DFT results

crystal; symmetry; case; functional; remark; highest Γ-point phonon frequency [1/cm]; observed
trigonal Sn2PtS6; P-3m1, no. 164; -; PBE+D3(BJ); without LO-TO splitting; 358; -
InAs; -; (110) biaxial strain, ε_∥ = +3%, ε_⊥ = 0; SevenNet-l3i5 (machine-learned potential); without LO-TO splitting; 191; unstrained InAs (zincblende, F-43m): highest zone-centre phonon = 217.4 cm⁻¹ (300 K, polarized micro-Raman)
trigonal In3Al3P2Sb4; P3m1, no. 156; -; PET-MAD-S 1.6 (machine-learned potential); without LO-TO splitting; 419; -
orthorhombic PtFe5; Cmmm, no. 65; -; MACE-MPA-0 (machine-learned potential); without LO-TO splitting; 261; -
zinc blende BP; -; -1.5% [111] uniaxial strain; PET-OMat-S (machine-learned potential); without LO-TO splitting; 817; unstrained BP (zinc blende, F-43m): highest zone-centre phonon = 794 cm⁻¹ (300 K, Raman scattering)
Co2NiSi6; P-3m1; -; GFN1-xTB (tight binding); without LO-TO splitting; 365; -
tetragonal Sr2PbNbO6; P4/mmm, no. 123; -; WC; without LO-TO splitting; 741; -
trigonal Zn2SSe; P3m1, no. 156; -; DFT (PBEsol); without LO-TO splitting; 301; -
GaN; -; -; PBE+D3(BJ)-ATM; without LO-TO splitting; 672; highest zone-centre phonon = 692 cm⁻¹ (300 K, inelastic x-ray scattering)
nitratine (NaNO3); -; 4 GPa; DFT (LDA); without LO-TO splitting; 1462; NaNO3 (R-3c): highest zone-centre phonon = 1384 cm⁻¹ (powder, film, micro-Raman)
magnesite (MgCO3); R-3c; +3% biaxial strain in the (0001) plane; PET-MAD-S 1.6 (machine-learned potential); without LO-TO splitting; 1415; unstrained MgCO3 (R-3c): highest zone-centre phonon = 1446 cm⁻¹ (single crystal, Raman)
monoclinic In6AlAs7; Cm, no. 8; -; MACE-MPA-0 (machine-learned potential); without LO-TO splitting; 328; -
trigonal GaB2Al3Sb6; P31m, no. 157; -; PET-OMat-S (machine-learned potential); without LO-TO splitting; 499; -
rhombohedral GaAlPSb; R3m, no. 160; -; MACE-MPA-0 (machine-learned potential); without LO-TO splitting; 373; -
rhombohedral Ge2SSe; R-3m, no. 166; -; PET-OMat-S (machine-learned potential); without LO-TO splitting; 178; -
α-SnO; -; biaxial ε_∥ = +1.6%, (100) plane; PBE+D3(BJ); without LO-TO splitting; 450; -